Calculated properties

According to DFT-PBEsol, GeO₆Si₂ in C2 has a theoretical energy gap of 4.67 eV.

According to DFT-PBEsol, beta-niobium subnitride (biaxially strained by +2.4% in the (0001) plane) has a theoretical energy gap of 0.00 eV. When unstrained Nb2N (hexagonal, P63/mmc) is measured, the band gap is 0 eV (a metal, no gap).

At the PET-OMat-S (machine-learned potential) level, the lanthanum palladium phosphide LaPd₂P₂ in I4/mmm (biaxially strained by +1.2% in the (001) plane) shows a ΔE vs. the undeformed cell of 2.102 meV per atom and an average in-plane stress (σ_xx + σ_yy)/2 (tensile > 0) of 1.560 GPa.

According to PBE+D3(BJ), Mo₃ReS₅Se₃ in Pm has a ΔH_f of -0.73 eV atom⁻¹.

According to MACE-MPA-0 (machine-learned potential), cubic GaMo₄Se₈ (biaxially strained by -1.2% in the (110) plane) has a cell volume per atom of 20.7 Å^3/atom. In the lab, unstrained GaMo4Se8 (F-43m) shows a volume of 20.42 Å³/atom (300 K, diffraction).

According to HSE06@PBE, CGeO₄ in C2 has a theoretical minimum direct band gap of 6.005 eV.

At the SCAN level, the Na-Ba-Sc compound NaBa₆Sc in P6̄m2 shows a theoretical energy gap of 0.00 eV.

According to DFT-r2SCAN, the lead hafnium niobium oxide Pb₂HfNbO₆ in P4/mmm has a ΔH_f of -2.43 eV atom⁻¹.

At the rSCAN level, alpha-NiS in P63/mmc shows a cell volume per atom of 13.1 Å^3/atom. Experiment gives it a volume of 13.71 Å³/atom (300 K, diffraction).

According to LAK, GeHfN₄Sn₂ in Cm has a reciprocal of the direction-averaged inverse hole effective mass of 0.580 m0.

At the EAM (force field) level, the Fe-Co-Pt-Pd compound Fe₃Co₄PtPd₄ in Pmm2 (biaxially strained by -2.25% in the (010) plane) shows a cell volume per atom of 12.7 Å^3/atom.

At the r2SCAN+rVV10 level, GeS₄Sn in P3̄m1 (fixed SnGeSe₄ cell) shows a mean distance to the closest neighbouring atom of 2.551 Å and a mean distance between the sulfur site and the 3 closest atoms of 2.551 Å.

At the GW (G₀W₀@PBE) level, Ga₃InS₂Se₂ in P3m1 (P = 1.5 GPa) shows a theoretical energy gap of 1.82 eV.

According to DFT-r2SCAN, GeMoSi₇W₃ in Pm (biaxially strained by -2% in the (010) plane) (remark: doubtful) has a ΔE vs. the undeformed cell of 22.11 meV per atom.

At the DFT (LDA) level, bcc elemental chromium shows a cell volume per atom of 10.9 Å^3/atom. Experiment gives it a volume of 11.99 Å³/atom (diffraction).

According to DFT-PBEsol, the hafnium cobalt ruthenium boride Hf₃CoRu₂B₃ in Amm2 (biaxially strained by +2% in the (100) plane) has a lattice parameter a of 3.144 Å, a lattice parameter b of 11.29 Å, a cell length c of 6.392 Å, a volumetric mass density of 12.14 g/cm3, a mean distance to the closest neighbouring atom of 2.356 Å and a shortest Hf–neighbor distance in the first coordination shell of 2.498 Å.

At the optB88-vdW level, InSb₃Se₃Te₃ in Cm shows a ΔH_f of -0.21 eV atom⁻¹.

At the PBE+D3(BJ) level, Ga₂SeTe₂ in R3̄m shows a ΔH_f of -0.23 eV atom⁻¹.

According to Stillinger-Weber (force field), Cd₃HgS₃Se in P3m1 has a shear modulus (VRH average) of 34.12 GPa, a Hill-averaged Young's modulus of 86.23 GPa, an elastic modulus C11 of 108.5 GPa, an elastic modulus C12 of 38.85 GPa, an elastic modulus C13 of 34.80 GPa and an elastic modulus C33 of 113.1 GPa.

According to DFT (LDA), the bismuth manganese iron oxide Bi₂MnFeO₆ in R3 has a density of electronic states g(E) within roughly 0.2 eV on either side of the Fermi level of 0.400 states/eV per atom, a spin polarization near the Fermi level of -98.23 % and a largest local magnetic moment (spin contribution) of 3.477 μ_B.

According to PBE0, the indium gallium telluride InGaTe₂ in I222 (remark: doubtful: the step to a band edge, which was taken from another method's bands, may not hold here) has a theoretical minimum direct band gap of 1.194 eV.

At the DFT (LDA) level, AsCu₄P in P4mm (remark: doubtful: it includes the strain energy of another functional's geometry) shows a ΔH_f of 0.00 eV atom⁻¹.

At the GFN1-xTB (tight binding) level, GaN (gallium mononitride) in P6₃/mmc shows a ΔE relative to the WZ phase of 430.3 meV per atom.

At the DFT-PBE level, CHf₄N₂ in Cmme shows a density of electronic states g(E) within roughly 0.4 eV on either side of the Fermi level of 0.475 states/eV per atom.